Simulation summary

Compound  Symmetry  Case  experiment  Functional  Remark  Cell volume per atom [Å^3/atom]
Si3C  No. 115  (001) biaxial strain, ε = +3.6%  -  Tersoff (force field)  -  15
Zn2SSe  No. 156  -  -  PBEsol  -  21
Mg2ZnO3  No. 156  ordered, space group P3m1, 33% unlike pairs  -  r2SCAN  -  12
MoFeP  No. 62  +1% strain applied along the [001] axis  -  PET-OMAD-S (machine-learned potential)  -  12
ReSTe  No. 216  -  volume 21.19 Å³/atom (diffraction)  PBE  -  22
Mn2Ir4HgGe  No. 166  (0001) biaxial strain, ε = -1.5%  -  r2SCAN  -  14
CdZnSSe  No. 8  -  -  PET-OMat-S (machine-learned potential)  -  25
CrPO2S2  Cmmm  -  -  MACE-MPA-0 (machine-learned potential)  doubtful: it relaxed to a cell whose proportions differ from the given one's by over 8%  13
Mo3SnSe8  No. 25  -  -  GFN1-xTB (tight binding)  doubtful: it relaxed to a cell whose proportions differ from the given one's by over 8%  20
Bi3SbTe6  R3m  -  -  PBE+D3  -  34
SbO2F  No. 131  -  -  SevenNet-0 (machine-learned potential)  -  15
Na5Cl3I2  No. 12  (001) biaxial strain, ε = -1%  -  PBE  -  27
InAgS  No. 67  -  -  PET-MAD-S 1.6 (machine-learned potential)  -  30
BaSrO2  No. 166  (0001) biaxial strain, ε = -4.5%  -  PBE  -  19
Sc2RuFeO6  No. 146  -  -  PET-OMat-S (machine-learned potential)  -  11
HfTa2ZrSi4  No. 25  -  -  LDA  -  16
SiO2  P6222  -  volume 13.23 Å³/atom (diffraction)  PET-OMAD-S (machine-learned potential)  -  14
YSc2BN4  No. 139  -  -  PET-OMAD-S (machine-learned potential)  -  11
InGaPSb  No. 160  -  -  PET-OMAD-S (machine-learned potential)  -  27
PtNiGeSi  No. 11  +2% strain applied along the [100] axis  -  PBE  -  15
SnGeSe4  No. 5  -  -  PBE+D3(BJ)  -  24
BaCaTi2O6  P4/mmm  -  -  MACE-MPA-0 (machine-learned potential)  -  12
Al3V3N8  Pm  +1.5% biaxial strain in the (100) plane  -  PBEsol  -  12
rutile hafnium oxide  No. 136  -2% strain applied along the [100] axis  unstrained HfO2 (P21/c): volume 11.53 Å³/atom (diffraction)  WC  -  12